Calculated properties

Compound	Symmetry	Case	Method	Remark	Result	experimental value
AlAs2In3Sb2	Fmm2, No. 42	-	r2SCAN+D3(BJ)	doubtful: the gap is so narrow that the bands may be inverted	electron effective mass m* 0.03 m_e	-
thortveitite-type O7Sc2Si2(110) surface	-	15.4 Å thick film	LDA	-	ionization energy 7.37 eV	-
scandium aluminum arsenide Sc2AlAs3	Immm, No. 71	(001) facet, 5.7 Å thick film	PBE	-	specific surface energy 1.26 J/m²	-
scandium oxide Sc2O3	R-3c, No. 167	-	MACE-MPA-0+D3(BJ) (machine-learned potential)	-	volume 11.7 Å³/atom	Sc2O3 (Ia-3): volume 11.92 Å³/atom (diffraction)